Calculated properties

1. ScCo2Sn [Fm-3m], +3% biaxial strain in the (001) plane: DFT (PBEsol) V/N 14.8 Å^3/atom; vs expt.: unstrained ScCo2Sn (Fm-3m): volume 14.81 Å³/atom (diffraction)
2. rhombohedral CoNi₂Pd [R3m, no. 160], -1.2% (0001) biaxial strain: r2SCAN meta-GGA V/N 11.7 Å^3/atom
3. orthorhombic NiTa₂ [Fmmm, no. 69]: DFT-LDA V/N 14.8 Å^3/atom; vs expt.: NiTa2 (I4/mcm): volume 15.55 Å³/atom (diffraction)
4. orthorhombic Cu₄HgLa₂Zn₃ [C222, no. 21]: PET-OMat-S (machine-learned potential) V/N 19.3 Å^3/atom
5. orthorhombic CoSi₂Y [Cmcm, no. 63]: r2SCAN meta-GGA V/N 16.0 Å^3/atom
6. orthorhombic AlLuO₈Ta₂ [Cmmm, no. 65]: DFT (PBEsol) V/N 11.5 Å^3/atom
7. MoSiC2 [R3m]: DFT-LDA V/N 11.3 Å^3/atom
8. hexagonal CeCuGe [P6₃/mmc, no. 194], -0.8% (0001) biaxial strain: r2SCAN meta-GGA V/N 21.0 Å^3/atom; vs expt.: unstrained CeCuGe (P63/mmc): volume 21.15 Å³/atom (diffraction)
9. tetragonal Cu₃TaZn₂ [P4/mmm, no. 123]: DFT (PBEsol) V/N 13.1 Å^3/atom
10. trigonal La₃STe₂ [P3̄m1, no. 164]: r2SCAN meta-GGA V/N 31.1 Å^3/atom
11. HfZrSn2O8 [C2]: DFT (PBEsol) V/N 11.3 Å^3/atom
12. tetragonal Hg₄PbSe₂Te₃ [I4̄m2, no. 119]: PET-MAD-S 1.6 (machine-learned potential) V/N 35.3 Å^3/atom
13. tetragonal AgIn₂Ti₂Zr [I4/mmm, no. 139]: DFT (PBEsol) V/N 18.7 Å^3/atom
14. Sc6Al2CN [Fm-3m], +1.2% uniaxial strain along [111]: r2SCAN+rVV10 V/N 17.8 Å^3/atom
15. AlTaGe [P4/nmm]: r2SCAN+SOC V/N 17.5 Å^3/atom
16. hexagonal BFe [P6̄m2, no. 187], +2.25% (112̄0) biaxial strain: MS-PBEl V/N 8.3 Å^3/atom; vs expt.: unstrained BFe (Pnma): volume 8.23 Å³/atom (300 K, diffraction)
17. orthorhombic GaHf₃Rh₆Zn₂ [Immm, no. 71]: r2SCAN meta-GGA V/N 15.2 Å^3/atom
18. rhombohedral As₂B₅N₂Sb [R3m, no. 160]: MACE-MPA-0 (machine-learned potential) V/N 11.7 Å^3/atom
19. trigonal CFeSe₂Ta [P3m1, no. 156]: rVV10 V/N 16.2 Å^3/atom
20. tetragonal Al₄Ga₃Sr₂Zn [P4̄m2, no. 115]: HSE06 hybrid DFT V/N 21.2 Å^3/atom
21. trigonal Hg₃Mg₃S₅Te [P3m1, no. 156]: rev-vdW-DF2 V/N 25.9 Å^3/atom
22. orthorhombic MoPtRuTi [Ama2, no. 40]: HSE06 hybrid DFT V/N 14.9 Å^3/atom
23. orthorhombic GeIrRuSi [Cmmm, no. 65]: SevenNet-l3i5 (machine-learned potential) V/N 14.0 Å^3/atom
24. trigonal CuNiSb₂ [P3̄m1, no. 164]: HSE06 hybrid DFT V/N 18.3 Å^3/atom; vs expt.: volume 18.26 Å³/atom (diffraction)